With DFT (PBEsol), we obtain for N replacing O in rutile GeO2 (1 in 16) a net spin magnetisation per cell of 1 μ_B and a maximum local spin moment of 0.299 μ_B.
With DFT (PBE), we obtain for a (100)-oriented surface of bridgmanite (MgSiO3) (Pnma, #62) (9.9 Å film) (remark: doubtful: it includes the strain energy of another functional's geometry) an E_surf of 1.36 J m-2.
Calculations on Pt substituting for Ti in Sr2TiFeO6 (P4/mmm) (1 in 4) with DFT (PBEsol) yield a substitution energy of 8.31 eV.
Calculations on Mg replacing Cr in AgCrZrSe4 (P2/m, #10) (1 in 4) with DFT (PBE) (remark: doubtful: the moment doesn't fit the electron count, so bands are partly filled on this k-mesh) yield a net spin magnetisation per cell of 8.295 μ_B and a maximum local spin moment of 2.707 μ_B.
Calculations on Cd replacing Pb in Ga4PbSi (R3m, #160) (1 in 4) with PET-OMAD-S (machine-learned potential) yield a substitution energy of -0.11 eV.
With GFN1-xTB (tight binding), we obtain for Al3GaAs4 (P-43m) a volume of 22.2 Å^3/atom.
Calculations on Co2NiSi6 (P-3m1, #164) with RPBE yield an average DOS within approximately ±0.4 eV of the Fermi level of 0.238 states/eV per atom.
With r2SCANh, we obtain for the (010) surface of HfSiO4 (Cmmm) (9.8 Å film) an E_vac − E_VBM of 7.68 eV.
Calculations on Ga replacing Si in MoNiSi (F-43m, #216) (25% Ga) with r2SCAN meta-GGA yield an average DOS within approximately ±0.4 eV of the Fermi level of 0.641 states/eV per atom, a spin polarisation near the Fermi level of 55.81 %, a net spin magnetisation per cell of 6.793 μ_B and a maximum local spin moment of 1.377 μ_B.
Calculations on a neutral vacancy on the P sublattice (next to 3 Os and 6 Ti) in TiOsP (P31m, #157) (27-atom cell) with DFT (PBEsol) yield an average DOS within approximately ±0.4 eV of the Fermi level of 0.521 states/eV per atom.
With r2SCAN+SOC, we obtain for the (11-20) surface of AgCuAl2 (P-6m2) (5.7 Å film) (remark: doubtful: it includes the strain energy of another functional's geometry) an E_surf of 1.03 J m-2.
Calculations on the tetragonal WSi2(001) surface (11.8 Å film) with DFT (PBE) yield a ⟨d_NN⟩ of 2.577 Å, a z_max − z_min of the slab's atomic positions of 10.36 Å and a minimum distance between any two atoms of 2.550 Å.
With PBE+D3(BJ), we obtain for WSSe (P-3m1, #164) a calculated maximum gap around the Fermi energy of 0.716 eV and a calculated occupied-unoccupied gap of 0.716 eV. As measured, WSSe (P3m1) has an optical gap of 1.89 eV (film, 1 layer, 4 K, reflectance contrast and photoluminescence).
With DFT (PBEsol), we obtain for the Mo2CoNi(110) surface (Pmmm, #47) (4.3 Å film) an average DOS within approximately ±0.2 eV of the Fermi level of 1.324 states/eV per atom.
Calculations on As replacing Se (site 1 of 2) in γ-InSe (1 in 14) with PET-OMat-S+D3(BJ) (machine-learned potential) yield a substitution energy of 1.31 eV.
Calculations on the (010) surface of monoclinic Li2ZrO3 (C2/c) (4.5 Å film) with DFT (PBE) yield an electron affinity of 2.96 eV.
With RPBE, we obtain for a (11-20) film of GeTe (about 10 Å thick) an electron affinity of 4.06 eV.
Calculations on the ZnSnO3(100) surface (C2/m, #12) (12.6 Å film) with MACE-MPA-0 (machine-learned potential) yield an E_surf of 0.67 J m-2.
With MACE-MPA-0 (machine-learned potential), we obtain for an isolated sheet of Cr2ICl2Br3 (remark: doubtful: the cell and its end members may not have kept one structure) a mixing enthalpy ΔH_mix with respect to Cr2Cl3Br3 and Cr2I3Br3 in the same 2D structure of 2.620 meV per atom.
Calculations on an isolated sheet of TiSnS2Se2 (P2/m, #10) (1 layer) with PBE+D3(BJ) yield an average DOS within approximately ±0.2 eV of the Fermi level of 0.175 states/eV per atom.
With DFT (PBEsol), we obtain for the Hf3ZrN4(11-20) surface (R-3m, #166) (4.8 Å film) a ⟨d_NN⟩ of 2.190 Å, a z_max − z_min of the slab's atomic positions of 3.072 Å and a minimum distance between any two atoms of 2.167 Å.
With r2SCAN meta-GGA, we obtain for a neutral vacancy on the N sublattice (next to 4 Mo and 2 W) in WMoN2 (Pmc21, #26) (32-atom cell) an average DOS within approximately ±0.4 eV of the Fermi level of 0.376 states/eV per atom.
With DFT (PBE), we obtain for Hf5CP2N2 (Cm, #8) a ΔE_f of -1.20 eV per atom.
With DFT (PBE), we obtain for the MgFeB4(11-20) surface (P6/mmm, #191) (9.0 Å film) a vacuum work function of 4.25 eV.